Computed values

1. Sn3S4Se2 in P-3m1: LDA calculated min. direct gap 0.740 eV
2. HfSSe in Pm: PBE0@PBE calculated min. direct gap 1.872 eV
3. thortveitite-type As2Cd2O7, -0.75% biaxial strain in the (001) plane: SCAN calculated min. direct gap 2.330 eV
4. Bi4MgO12Zn in Pm, -1.6% biaxial strain in the (001) plane: HSE03 calculated min. direct gap 0.750 eV
5. F5OPb2 in C2/m: LDA calculated min. direct gap 1.233 eV
6. AlAsInP in Pmm2: r2SCAN+D3(BJ) calculated min. direct gap 1.374 eV
7. Cs3CuO in P63/mmc, +1% uniaxial strain along [1-100], other dimensions held: HSE06 calculated min. direct gap 2.449 eV
8. AlN in P63/mmc: HSE06@PBE calculated min. direct gap 3.830 eV [experimental value: AlN (F-43m): smallest direct gap 5.93 eV (film, spectroscopic ellipsometry)]
9. AlGa3InP5 in R3m, +0.75% biaxial strain in the (0001) plane: HSE03 calculated min. direct gap 1.816 eV
10. CsGaS2-mC16, +2.4% biaxial strain in the (001) plane: PBE calculated min. direct gap 2.932 eV
11. O3-CoNaO2, +3% uniaxial strain along [1-100], other dimensions held: TASK (remark: doubtful: the result may have an error that comes from the set-up or the analysis) calculated min. direct gap 1.841 eV
12. AlO4P in I-4, +1% biaxial strain in the (001) plane: HSE06@PBE calculated min. direct gap 7.615 eV